We ran HSE06@PBE on CdZnS2 (space group R3m) and found that its theoretical bandgap is 2.4 eV. We ran PBE+D4 on AgSe (space group No. 216) and found that its D(E) averaged from about 0.2 eV below to about 0.2 eV above E_F is 0.896 states/eV per atom and its mean Fermi velocity ⟨v_F⟩ is 5.015 10⁵ m/s. When SrCaHf2O6 (space group No. 121) is calculated with r2SCAN, the lattice parameter a is 5.674 Å, the lattice constant c is 8.251 Å, the theoretical density is 7.261 g/cc, the mean nearest-neighbour distance is 2.163 Å, the shortest bond length from Hf to its first coordination sphere is 2.063 Å and the distance from Hf to its farthest first-shell neighbor is 2.076 Å. We ran PBEsol on ZrNb2N3 (space group No. 164) and found that its theoretical density is 8.107 g/cc, its mean nearest-neighbour distance is 2.208 Å, its lattice parameter a is 3.139 Å, its lattice constant c is 7.656 Å and its Zr-site bond length averaged over the 6 nearest neighbours is 2.253 Å. We ran LDA on ScInN2 (space group No. 123) and found that its B_0 is 208 GPa. When KLaZr2O6 (space group No. 121) (ε_biax = +0.8% in the (001) plane) is calculated with PBE, the strain along the (001) plane normal is -0.515 %. We ran PBE on TiO2 (space group No. 20) and found that its electron effective mass m* is 1.03 m_e. Measurements on TiO2 (anatase, I41/amd) find an electron mass of 1 m_e (smallest effective mass, slightly oxygen-deficient). When WRuN2 (space group P63/mmc) is calculated with PET-OMat-S (machine-learned potential), the B_0 is 284 GPa. When cubic spinel ZnIn2S4 is calculated with PBEsol, the heat of formation is -0.7 eV atom⁻¹. When Ba2Si (space group No. 225) is calculated with BLYP+D3(BJ), the harmonic average of the effective mass of holes over crystal directions is 0.466 m_e, the G_H is 9.26 GPa, the isotropic Young's modulus in the Voigt–Reuss–Hill (VRH) scheme is 24.74 GPa, the elastic tensor component C11 is 54.57 GPa and the elastic tensor component C12 is 10.34 GPa. When Li2PbNP (space group No. 123) (keeping the Li2PbNAs lattice) is calculated with PET-OMAD-S (machine-learned potential), the elastic tensor component C44 is 18.99 GPa. When VNbO4 (space group No. 119) (ferromagnetic (001) planes stacked antiferromagnetically) is calculated with HSEsol, the magnetization M is 0.0 μ_B/atom. We ran PBEsol on MgO (space group No. 136) and found that its elastic tensor component C33 is 201.7 GPa, its elastic tensor component C44 is 44.56 GPa and its ν_VRH is 0.361. As measured, MgO (Fm-3m) has a Poisson's ratio of 0.183 (300 K, isotropic average from single-crystal constants). We ran PBEsol on MnP-type NiSi (space group Pnma) and found that its volume is 12 Å³ per atom. In experiments on it, the volume is 12.15 Å³/atom (diffraction). We ran AM05 on orthorhombic perovskite BaTiO3 and found that its volume is 13 Å³ per atom. As measured, it has a volume of 12.85 Å³/atom (diffraction). When antifluorite Li2Te (space group Fm-3m) (-1.5% uniaxial strain along [001]) is calculated with HSE06@PBE, the theoretical smallest direct gap is 4.023 eV.